Calculated properties

1. Ge2 Mg1 O4 Sn1 in I4mm, pressurized to 2 GPa: r2SCAN0 calculated smallest direct gap 2.930 eV
2. YIn3N4 in Pm-3m: PET-OMAD-S (machine-learned potential) formation enthalpy -0.33 eV per atom
3. Co6 Hf1 Si6 Zr2 in C2/m, +0.8% biaxial strain parallel to (001): r²SCAN length of lattice vector a 14.32 Å, cell parameter along the b axis 5.293 Å, lattice parameter c 5.435 Å, density ρ 7.326 g cm⁻³, avg. NN distance r_NN 2.352 Å, min. Zr–1NN distance 2.863 Å
4. Rb2GeSe3 in C2/m, -2.4% uniaxial strain along [001]: GGA-PBEsol hole effective mass (harmonic mean over directions) 1.381 m_0, strain energy E_s 1.654 meV per atom, uniaxial stress (tension positive) -0.546 GPa
5. ScInN2 in P4/mmm, -0.75% uniaxial strain along [001]: GGA-PBE (remark: doubtful) hole effective mass (harmonic mean over directions) 0.611 m_0
6. orthorhombic tridymite (SiO2) in C2221: PET-OMAD-S (machine-learned potential) V/N 15.3 Å³ per atom [observed: volume 15.08 Å³/atom (diffraction)]
7. TiO2 in P3121, +1% uniaxial strain along [0001]: GFN1-xTB (tight binding) average electron effective mass 2.08 m_0 [observed: unstrained TiO2 (anatase, I41/amd): electron mass 1 m_e (smallest effective mass, slightly oxygen-deficient)]
8. Re1 S1 Se1, isolated sheet: vdW-DF-C09 (remark: doubtful) vacuum work function 4.42 eV